compound; symmetry; case; theory; remark; result; measured
trigonal Mg2STe; No. 156; biaxially strained by +2.4% in the (11-20) plane, cell otherwise fixed; PBE; -; "energy relative to the unstrained cell 9.069 meV/atom; mean in-plane stress, positive in tension 2.066 GPa"; -
PbSe; -; sheet; LAK; -; electron affinity 2.66 eV; -
Sc3BiO6; R32; R3 order with 38% unlike pairs; PBE; doubtful; mean electron mass 1.93 electron masses; -
chalcopyrite AgAlSe2; -; -; PBE; -; "density 4.810 g/cm³; mean distance to the nearest neighbour 2.488 Å; lattice constant a 6.029 Å; lattice constant c 11.12 Å; mean distance from the Al site to its 4 nearest neighbours 2.425 Å"; density = 5.07 g/cm³ (chalcopyrite, X-ray), a = 5.96, c = 10.74 Å (chalcopyrite)
rhombohedral MoSeTe; No. 160; applied [1-100]–[0001] shear of +3%; LDA; doubtful; mean electron mass 0.52 electron masses; -
BaO2; I4/mmm; on the lattice of SrO2; PBE+D3(BJ); -; lowest optical phonon at the zone centre (negative if imaginary) 233.3 cm⁻¹; -
LiF; -; -; r2SCAN; doubtful; hole mass (harmonic mean over directions) 2.373 m_e; -
hexagonal Y2O3; No. 164; -2% (10-10) biaxial strain; LDA; -; volume 12.7 Å³ per atom; unstrained Y2O3 (Ia-3): volume = 14.91 Å³/atom (diffraction)
Ge2P2Te; -; sheet, biaxial strain ε∥ = +2.4%; MACE-MPA-0 (machine-learned potential); -; "energy relative to the unstrained cell 14.40 meV/atom; mean in-plane stress, positive in tension 3.857 N/m"; -
Hg; I4/mmm; -; r2SCAN; -; density of states within about 0.4 eV of the Fermi level 0.165 states/eV per atom; -
vacancy-ordered double perovskite Rb2WCl6; -; -; r2SCAN; -; bulk modulus 15 GPa; -
cubic La3Mg; No. 221; -; LDA; -; energy of formation -0.05 eV per atom; -
cubic NdS; No. 225; -; PBEsol; -; "density of states within about 0.2 eV of the Fermi level 1.614 states/eV per atom; mean Fermi velocity 1.631 10⁵ m/s; spin polarisation near the Fermi level 83.94 %; largest spin moment on one atom 3.665 μB"; -
tetragonal Tl2In2IClBr2; No. 99; -; PET-OMAD-S (machine-learned potential); without LO-TO splitting; top optical phonon 108 cm⁻¹; -
fluorite CdF2; -; at the lattice parameters of CaF2; revPBE; -; lowest optical phonon at the zone centre (negative if imaginary) 158.6 cm⁻¹; -
tetragonal Zr2Ni; No. 140; -1.2% (001) biaxial strain; EAM (force field); -; "energy relative to the unstrained cell 2.449 meV/atom; mean in-plane stress, positive in tension -1.880 GPa"; -
orthorhombic Fe2HfSi2; No. 57; -; PBE; -; "density of states within about 0.4 eV of the Fermi level 0.633 states/eV per atom; spin polarisation near the Fermi level -5.62 %; largest spin moment on one atom 1.195 μB"; -
hcp Pt; P63/mmc; -; PET-OMAD-S (machine-learned potential); without LO-TO splitting; top optical phonon 180 cm⁻¹; -
In5GaTe2Se4; -; sheet, biaxial strain ε∥ = +3%; LAK; doubtful; ionization potential 6.02 eV; -
stannite Cu2MnSnS4; I-42m; -; PBEsol; -; "lattice constant a 5.415 Å; lattice constant c 10.68 Å; density 4.550 g/cm³; mean distance to the nearest neighbour 2.304 Å; shortest distance from Sn to its first shell of neighbours 2.458 Å; longest distance from Sn to its first shell of neighbours 2.458 Å"; a = 5.548, c = 10.844 Å (single crystal, 293 K, single-crystal X-ray diffraction), density = 4.32 g/cm³ (tetragonal, X-ray density)
Sb2Se3; -; sheet, biaxial strain ε∥ = -2%; PBEsol+D3; -; electron affinity 4.19 eV; -
monoclinic TaNbSb2O10; No. 6; -; MACE-MPA-0+D3(BJ) (machine-learned potential); -; volume 14.1 Å³ per atom; -
monoclinic Hf2S3Se; No. 8; at the lattice parameters of Mo2S3Se; PBE+D3(BJ); -; density of states within about 0.2 eV of the Fermi level 0.355 states/eV per atom; -
layered hexagonal AlN; -; pressurized to 10 GPa; PBEsol; -; "lattice constant a 3.262 Å; lattice constant c 4.058 Å; density 3.640 g/cm³; mean distance to the nearest neighbour 1.883 Å"; AlN (wurtzite, P63mc) at ambient pressure: density = 3.26 g/cm³ (300 K)
Cd4SnSeTe4; R3m; -; r2SCAN; doubtful; density of states within about 0.2 eV of the Fermi level 0.153 states/eV per atom; -
tetragonal TaNbRu2; No. 123; -1.6% (001) biaxial strain; PBE; -; calculated band gap 0.00 eV; -
SrCaO2; P-6m2; -; PBE; doubtful: it includes the strain energy of another functional's geometry; energy of formation -2.71 eV per atom; -
As4S4TeSe; Imm2; -1.5% uniaxial strain along [100]; r2SCAN+D3(BJ); -; calculated band gap 1.68 eV; -
cubic ScNiSb; No. 216; at the lattice parameters of HoNiSb; PBEsol; -; net moment 0.00 μB per atom; -
rhombohedral Pb4SeTe3; No. 166; -2.4% (0001) biaxial strain; CHGNet 0.3.0 (machine-learned potential); -; "energy relative to the unstrained cell 2.177 meV/atom; mean in-plane stress, positive in tension -0.411 GPa"; -
rhombohedral Rb2SBr3I3; No. 160; applied [0001]–[1-100] shear of +4.5%; LDA; doubtful; mean electron mass 0.21 electron masses; -
trigonal HfSSe; No. 156; applied [1-100]–[11-20] shear of +4.5%; HSE06; -; calculated smallest direct gap 2.050 eV; -